- (110)-oriented Al5CuIrNi3 surface (P4mm, no. 99), 4.1 Å thick film: MACE-MPA-0 (machine-learned potential) surface energy γ 1.54 J/m^2
- BiNaSr (P-62m, no. 189): GGA-PBEsol bulk modulus B 28 GPa
- (110)-oriented Ga2LaSc surface (Fm-3m, no. 225), 12.5 Å thick film: r2SCAN+SOC (remark: doubtful: it includes the strain energy of another functional's geometry) surface energy γ 1.01 J/m^2
- potassium hexafluorouranate(IV) (K2UF6) (P-62m, no. 189), (10-10) surface plane, 5.7 Å thick film: HSE E_vac − E_CBM 1.39 eV
- ScIrBi (F-43m), (110) surface, 11.3 Å film: vdW-DF-cx (remark: doubtful: it includes the strain energy of another functional's geometry) surface energy γ 1.30 J/m^2
- GaIr8Nb2Si5Y4 (Cmm2, no. 35), far configuration: HSE density of states within about 0.4 eV of the Fermi energy 0.410 states/eV per atom
- CaO6Ru2 (P-31m, no. 162): SevenNet-0 (machine-learned potential) Hill shear modulus 26.53 GPa, E_VRH 72.70 GPa, stiffness matrix element C11 149.4 GPa, stiffness matrix element C12 103.2 GPa, stiffness matrix element C13 64.33 GPa, stiffness matrix element C33 107.7 GPa
- BrH3O (R3m, no. 160), free-standing 2D crystal, 1 layer thick: HSEsol (remark: doubtful) E_vac − E_CBM 2.11 eV
- Mg2Pt9Zr (P4/mmm, no. 123), neutral Mg antisite on the Pt site (MgPt) (site 1 of 4), 24 atoms per supercell: GGA-PBEsol density of states within about 0.4 eV of the Fermi energy 0.591 states/eV per atom
- Zn3Al2Sn3N8 (Pm), Ge substituting for Sn (site 1 of 3), 1 in 6: r²SCAN length of lattice vector a 5.722 angstrom, lattice parameter b 3.312 angstrom, c lattice constant 10.63 angstrom, average distance from the impurity site to the 4 nearest atoms 1.869 angstrom, per-atom volume change ΔV/V0 -2.630 %
- Au8CuGe2 (C2/m, no. 12), neutral interstitial Cu (Cu_i), 33-atom supercell, referenced to the pure elements: GGA-PBEsol (remark: doubtful: the cells may differ in a second way, such as a distortion that only some of them made, so their differences needn't come from the stated change) E_f 0.37 eV
- AsGa2Sb (P1, no. 1), Cd dopant on a Ga site (CdGa) (site 4 of 4), 1 out of 16: r²SCAN length of lattice vector a 4.152 angstrom, lattice parameter b 7.254 angstrom, c lattice constant 7.292 angstrom, average distance from the impurity site to the 4 nearest atoms 2.702 angstrom, per-atom volume change ΔV/V0 0.985 %
- AgSSb (Pnma, no. 62), P dopant on a S site (PS), 1 out of 8: PBEsol+D3(BJ) (remark: doubtful: it includes the strain energy of another functional's geometry) energy of substitution 1.16 eV
- BaCuSe2, (001)-cut slab, film thickness ~9 Å, plane indexed on the ordered lattice: HISS density of states within about 0.2 eV of the Fermi energy 0.173 states/eV per atom
- (100)-oriented Ir2MnNi6 surface (P-1, no. 2), 8.6 Å thick film: r²SCAN (remark: not the ground state) surface energy γ 2.74 J/m^2
- SiTaZr (I4/mmm, no. 139): GGA-PBEsol stiffness matrix element C33 345.1 GPa, stiffness matrix element C44 86.52 GPa, polycrystalline Poisson's ratio ν (Hill average) 0.324
- BHf4N4Zr (I4/m, no. 87): PET-MAD-S 1.6 (machine-learned potential) elastic-constant Debye temperature TD 519.8 K
- CoCsK2O2 (I4/mmm, no. 139), Rb dopant on a Cs site (RbCs), 1 out of 5: HSE (remark: doubtful: it includes the strain energy of another functional's geometry) energy of substitution 0.05 eV
- GeHfIr (Pnma, no. 62), neutral Ir vacancy (VIr), 24 atoms per supercell: r²SCAN average outward relaxation of the first-neighbor shell around the defect -0.216 angstrom, maximum host-atom displacement Δr_max 0.233 angstrom
- (110)-oriented HgNa2Se2 surface (I4/mmm, no. 139), 9.0 Å thick film: r²SCAN ionisation energy 5.26 eV
- Be4CdTe5 (I-4m2): PET-OMAD-S+D3(BJ) (machine-learned potential) average volume per atom 23.3 Å³/atom
- SrTiF6 (Fm-3m), (110) surface, 9.1 Å film: HISS calculated direct gap Eg,dir 6.331 eV
- PtAl8 (I4/mmm), neutral He interstitial, 27-atom cell: r²SCAN maximum host-atom displacement Δr_max 0.319 angstrom
- L12 GeMn3 (Pm-3m, no. 221): r2SCAN+rVV10 density of states within about 0.4 eV of the Fermi energy 0.733 states/eV per atom, spin polarisation in the vicinity of the Fermi level -33.37 %, largest local magnetic moment (spin contribution) 3.219 μB; vs observed: ordered moment 0.87 μB (powder, for Mn, saturation magnetisation per Mn)